Ti3S4Se2 in P-3m1 / rev-vdW-DF2 (remark: doubtful: it includes the strain energy of another functional's geometry) / formation energy per atom: -1.4 eV per atom
TaW3S8 in Pmm2, -1% biaxial strain in the (010) plane / r2SCAN+D3(BJ) / DOS within ~0.4 eV of EF: 0.237 states/eV per atom / strain energy: 3.568 meV per atom / average of the two in-plane principal stresses (tension taken as positive): -3.088 GPa
Zr3CN2 in Immm / PBE / calculated band gap: 0.0 eV
Th2P2SeS in P2_1/m / r2SCAN / min. P–1NN distance: 2.614 Å / longest P bond length in the first coordination shell: 3.231 Å
Ba2ZrPbO6 in Amm2, on the lattice of Ba2ZrTiO6 / PBE / calculated lowest direct band-gap energy E_dir: 1.711 eV
HfZrGe2O8 in Amm2 / MACE-MPA-0 (machine-learned potential) (remark: without LO-TO splitting) / maximum zone-center phonon frequency (no LO-TO splitting): 776 cm-1
FeTaP2I2 in P-6m2 / PBE+D3(BJ) / calculated band gap: 0.0 eV
BaCuSnSe4 in I4mm / SevenNet-l3i5 (machine-learned potential) / volume: 28 A^3/atom
C16 Zr2Ni in I4/mcm / LDA / DOS within ~0.2 eV of EF: 1.098 states/eV per atom
YSc4InN6 in C2/m / PBE (remark: doubtful: it includes the strain energy of another functional's geometry) / formation energy per atom: -1.5 eV per atom
Ca2TiSnO6 in Fm-3m / PBEsol / volume: 12 A^3/atom
Ge2Sb2Se2Te3 in Cm, +2.4% (001) biaxial strain / MACE-MPA-0 (machine-learned potential) / strain energy: 5.287 meV per atom / average of the two in-plane principal stresses (tension taken as positive): 1.003 GPa
Y2TlAs3 in P-6m2 / PET-MAD-S 1.6 (machine-learned potential) / volume: 26 A^3/atom
A15 Cr3Ge, -2% (001) biaxial strain / PBEsol / DOS within ~0.2 eV of EF: 0.757 states/eV per atom
Ta2W3C2N3 in P3m1, +1% (0001) biaxial strain / PBEsol / calculated band gap: 0.0 eV
CoNiSi4 in P4/mmm, +2% (001) biaxial strain / PBEsol / volume: 13 A^3/atom
Mo2S2SeTe in P3m1, under uniaxial strain of -2% in the [0001] direction / PBE0@PBE / calculated band gap: 1.4 eV
L12 NbRh3 / PET-OMat-S (machine-learned potential) (remark: without LO-TO splitting) / maximum zone-center phonon frequency (no LO-TO splitting): 205 cm-1
Pb5Sn5S6Te4 in Cm, -1.2% (100) biaxial strain / PBE / volume: 30 A^3/atom
K5SeCl3 in P-62m, on the lattice of K5TeCl3 / revPBE / calculated lowest direct band-gap energy E_dir: 1.081 eV
Ca4SnAs in I4mm / r2SCAN+rVV10 (remark: doubtful: it includes the strain energy of another functional's geometry) / formation energy per atom: -0.8 eV per atom
RbV2F7 in Cmmm / PBE+U / largest local magnetic moment (spin contribution): 1.910 Bohr magnetons
ordered Hf0.75Ti0.25O2 in Amm2 / PBE0 / calculated band gap: 5.2 eV
Th3Ge2 in P4/mbm / r2SCAN / minimum optical phonon frequency ω_min at the Γ point (imaginary modes negative): 64.12 cm-1
molybdenum(IV) oxide in P4_2/mnm, at the lattice parameters of PbO2 / LDA / magnetic moment: 0.7 Bohr magnetons per atom
HfTiO4 in P2/c, -0.8% biaxial strain in the (001) plane / PBE / cell length a: 4.747 Å / lattice parameter b: 5.576 Å / cell length c: 5.114 Å / mass density: 7.133 g/cm^3 / nearest-neighbor distance averaged over all atoms: 1.938 Å / min. Hf–1NN distance: 2.036 Å; vs experiment: unstrained HfTiO4 (Pbcn): density 7.21 g/cm³
ordered Ga0.5Al1.5O3 in R32, 38% unlike-species pairs, R32 ordering / PBE / formation energy per atom: -2.7 eV per atom
NaYAsBr in R3m / WC / calculated band gap: 1.9 eV
Sn2HfTiO6 in I4mm / mBJ (remark: doubtful) / conduction-band effective mass: 1.43 m_e
RuMoWTiO8 in Pm / PET-OMat-S (machine-learned potential) (remark: doubtful: it relaxed to a cell whose proportions differ from the given one's by over 8%) / volume: 12 A^3/atom
rock-salt barium monoselenide in Fm-3m, -0.75% (001) biaxial strain / WC / calculated band gap: 1.8 eV; vs experiment: unstrained BaSe (Fm-3m): band gap 3.6 eV
HfTiCu2Ge2 in I4mm / SevenNet-0 (machine-learned potential) / volume: 16 A^3/atom